MoS₂Se₂W [P-6m2, no. 187], -1.5% biaxial strain in the (0001) plane by PBE+D3(BJ) → atomic volume 18.1 Å^3/atom
NiAs-type nickel monoantimonide by DFT (PBEsol) → atomic volume 17.1 Å^3/atom [experimental value: volume = 17.28 Å³/atom (diffraction)]
C₈NbSi₇ [Cm, no. 8] by DFT (r2SCAN) → atomic volume 10.8 Å^3/atom
PSe [P-3m1], +1.5% uniaxial strain along [11-20] by PBE+D3(BJ) → atomic volume 19.4 Å^3/atom
Cd2SnZnO4 [Amm2], at 2 GPa by MACE-MPA-0+D3(BJ) (machine-learned potential) → atomic volume 13.7 Å^3/atom
tin cadmium telluride (SnCdTe₂) [R3m, no. 160] by PET-OMat-S+D3(BJ) (machine-learned potential) → atomic volume 34.8 Å^3/atom
cobalt nickel silicide (Co₃Ni₂Si₁₀) [I4/mmm, no. 139], -2.4% biaxial strain in the (110) plane by MACE-MPA-0 (machine-learned potential) → atomic volume 12.9 Å^3/atom
Pb₆S₃SeTe₂ [C2/m, no. 12], +0.5% biaxial strain in the (100) plane by DFT (PBE) → atomic volume 30.4 Å^3/atom
GeNb₂Si₇Ti₆ [Pmmm, no. 47] by DFT (r2SCAN) → atomic volume 15.0 Å^3/atom
Al₂AsB₄N₅ [Cm, no. 8] by DFT (LDA) (remark: doubtful: the cells may differ in a second way, such as a distortion that only some of them made, so their differences needn't come from the stated change) → atomic volume 9.1 Å^3/atom
Sc-V-Mn-Os compound ScVMnOs [F-43m, no. 216] by PBE+rVV10L (remark: doubtful) → atomic volume 14.4 Å^3/atom
Ag₂KPS₄ [I-42m, no. 121], +2% biaxial strain in the (100) plane by DFT (PBEsol) → atomic volume 22.3 Å^3/atom [experimental value: unstrained Ag2KPS4 (I-42m): volume = 22.56 Å³/atom (diffraction)]
gallium tin nitride (GaSnN₂) [R-3m, no. 166], at 7.5 GPa by AM05 → atomic volume 11.3 Å^3/atom
bismuth iron aluminum oxide (Bi₂FeAlO₆) [R3, no. 146], +2% biaxial strain in the (0001) plane by DFT (PBEsol) (remark: not the ground state) → atomic volume 12.0 Å^3/atom
PtCuOSe [R3m] by DFT (PBEsol) → atomic volume 14.1 Å^3/atom
WC-type molybdenum monophosphide by DFT (PBEsol) → atomic volume 14.1 Å^3/atom [experimental value: volume = 14.35 Å³/atom (diffraction)]
lithium manganese cobalt phosphide (Li₂MnCoP₂) [P-4m2, no. 115], +0.5% biaxial strain in the (001) plane by DFT (PBE) → atomic volume 13.5 Å^3/atom
HNaSe [Pbcm, no. 57] by DFT (PBEsol) → atomic volume 18.7 Å^3/atom
ordered Ge₀.₆₂₅Si₀.₃₇₅ [P3m1, no. 156], +3% biaxial strain in the (0001) plane by AM05 → atomic volume 23.0 Å^3/atom
Se [P3121] by DFT (LDA) → atomic volume 23.0 Å^3/atom [experimental value: volume = 27.26 Å³/atom (diffraction)]
Al₄Ga₄N₇P [Cm, no. 8], +2.4% biaxial strain in the (010) plane by DFT (PBEsol) → atomic volume 12.3 Å^3/atom
beryllium germanide (Be₂Ge) [Fm-3m, no. 225] by DFT (r2SCAN) → atomic volume 12.8 Å^3/atom
ordered Sn₀.₅Ge₀.₅N [Ima2, no. 46] by SevenNet-l3i5 (machine-learned potential) → atomic volume 14.6 Å^3/atom
NbO₈ScSi₂ [I-4m2, no. 119], -3.6% biaxial strain in the (110) plane by MACE-MPA-0 (machine-learned potential) → atomic volume 10.5 Å^3/atom
gold aluminum titanium oxide (AuAlTi₂O₆) [Pmm2, no. 25], at 5 GPa by DFT (PBEsol) → atomic volume 11.1 Å^3/atom
scheelite lanthanum orthoniobate by DFT (PBEsol) → atomic volume 13.8 Å^3/atom [experimental value: LaNbO4 (C2/c): volume = 13.95 Å³/atom (diffraction)]
AlAsGa₂InP₃ [Imm2, no. 44] by PET-OMat-S (machine-learned potential) → atomic volume 22.9 Å^3/atom
CuPt-type In₀.₅Ga₀.₅As by PET-OMat-S (machine-learned potential) → atomic volume 26.8 Å^3/atom
ordered Ge₂.₅Si₀.₅N₄ [I-4, no. 82], +1% biaxial strain in the (001) plane by DFT (PBEsol) → atomic volume 11.1 Å^3/atom
molybdenum germanide (MoGe) [P2₁3, no. 198], +2% biaxial strain in the (001) plane by MACE-MPA-0 (machine-learned potential) → atomic volume 15.9 Å^3/atom
cubic tantalum(III) nitride by DFT (r2SCAN) → atomic volume 10.6 Å^3/atom [experimental value: TaN (P6/mmm): volume = 11.28 Å³/atom (diffraction)]
Sn4S5Se3 [Cm], +1.5% uniaxial strain along [010] by PBE+D3(BJ) → atomic volume 23.8 Å^3/atom